Simulation summary

Within bond-order (force field), Cd2SeTe in R3m (-1.2% biaxial strain in the (0001) plane) is found to have an atomic volume of 30.2 Å3/atom. AuCu6 in R-3m, rhombohedral (-0.5% uniaxial strain along [0001]) was studied in EAM (force field), where its atomic volume equals 12.8 Å3/atom. Experiment gives unstrained Pt (Fm-3m) a volume of 15.08 Å³/atom (diffraction). face-centered cubic Pt (-0.5% biaxial strain in the (001) plane) was studied in rev-vdW-DF2, where its atomic volume equals 15.4 Å3/atom. When unstrained SiC (F-43m) is measured, the volume is 10.35 Å³/atom (diffraction). 3C-SiC in F-43m, cubic (-1% biaxial strain in the (001) plane) was studied in PBE+D3(BJ), where its atomic volume equals 10.2 Å3/atom. Hf2TiVO8 in C2/m, monoclinic (-0.8% biaxial strain in the (001) plane) was studied in PET-OMat-S (machine-learned potential), where its atomic volume equals 11.6 Å3/atom. TiTa2NbC4 in C2/m, monoclinic (+2% uniaxial strain along [100]) was studied in r2SCAN meta-GGA, where its atomic volume equals 11.1 Å3/atom. Experimentally, Mo3Pt (Pm-3n) has a volume of 15.50 Å³/atom (diffraction). A15 Mo3Pt was studied in DFT-LDA, where its atomic volume equals 15.0 Å3/atom. Within Stillinger-Weber (force field), ordered ZnSe0.5S0.5 in P3m1, trigonal (-2% uniaxial strain along [11-20]) is found to have an atomic volume of 21.2 Å3/atom. Within DFT (PBE), Bi2O2Te in I4/mmm, tetragonal is found to have an atomic volume of 20.8 Å3/atom. As measured, WP (Pnma) at ambient pressure has a volume of 14.39 Å³/atom (diffraction). Within AM05, WP in P-6m2, hexagonal (at 10 GPa) is found to have an atomic volume of 13.6 Å3/atom. Ga2AlP3 in I-4m2 was studied in GFN1-xTB (tight binding), where its atomic volume equals 22.1 Å3/atom. Within PET-OMat-S (machine-learned potential), ordered In0.5Al0.5N in I4_1/amd, tetragonal (at 9 GPa) is found to have an atomic volume of 10.4 Å3/atom. As measured, CdVO3 (Pnma) at ambient pressure has a volume of 13.39 Å³/atom (diffraction). CdVO3 in Pm-3m, cubic (at 12 GPa) was studied in DFT (PBE), where its atomic volume equals 10.5 Å3/atom. Within DFT (PBEsol), ZnHgSSe in Pmm2, orthorhombic (-1.5% biaxial strain in the (001) plane) is found to have an atomic volume of 23.5 Å3/atom. ordered InSe0.5S0.5 in P-6m2, hexagonal was studied in PET-OMAD-S+D3(BJ) (machine-learned potential), where its atomic volume equals 25.8 Å3/atom. HfC in P3m1 was studied in DFT-LDA, where its atomic volume equals 15.0 Å3/atom. As measured, SnSe (Fm-3m) has a volume of 27.27 Å³/atom (diffraction). Within DFT (PBEsol), rock-salt SnSe in Fm-3m is found to have an atomic volume of 26.3 Å3/atom. Within rigid-ion Morse (force field), Ba2ZrTiO6 in P4/mmm (+1.6% uniaxial strain along [001]) is found to have an atomic volume of 14.0 Å3/atom. Within r2SCAN+rVV10, PbSnO2 in Cmc2_1, orthorhombic (at 3 GPa) is found to have an atomic volume of 16.7 Å3/atom. BaSrTi2O6 in Pmm2, orthorhombic was studied in CHGNet 0.3.0 (machine-learned potential), where its atomic volume equals 12.9 Å3/atom. MnHg2Ga2 in Fmmm, orthorhombic (-3.6% biaxial strain in the (001) plane) was studied in DFT (PBEsol) (remark: not the ground state), where its atomic volume equals 18.8 Å3/atom. Within PET-MAD-S 1.6 (machine-learned potential), TiSiO4 in Cmmm, orthorhombic (+0.5% biaxial strain in the (010) plane) is found to have an atomic volume of 9.2 Å3/atom. AlBN2 in P-6m2, hexagonal (at 1 GPa) was studied in PBE+D3, where its atomic volume equals 12.0 Å3/atom. layered LiTiO2 was studied in DFT (PBEsol), where its atomic volume equals 8.9 Å3/atom. Within DFT (PBE), Ga4AsPSb2 in P-4m2, tetragonal is found to have an atomic volume of 26.0 Å3/atom. TaTi2VSi4 in Pmm2, orthorhombic was studied in PET-MAD-S 1.6 (machine-learned potential), where its atomic volume equals 14.5 Å3/atom. Within DFT (PBEsol), Pb3Sn3S5Se in Cm, monoclinic is found to have an atomic volume of 25.2 Å3/atom. Within vdW-DF-cx, VRuO4 in Cmmm (-2.4% uniaxial strain along [001]) is found to have an atomic volume of 9.9 Å3/atom. LuNi2B2C in I4/mmm, tetragonal (at 2 GPa) was studied in DFT (PBE), where its atomic volume equals 10.5 Å3/atom. Within vdW-DF-cx, Al2SeS in R3m is found to have an atomic volume of 23.2 Å3/atom. Within DFT (PBE), La2Ni2Ga3Al in Amm2, orthorhombic (-1.5% biaxial strain in the (010) plane) is found to have an atomic volume of 20.0 Å3/atom. MnFe2CoNi2 in P2/m, monoclinic was studied in DFT (PBE), where its atomic volume equals 11.7 Å3/atom.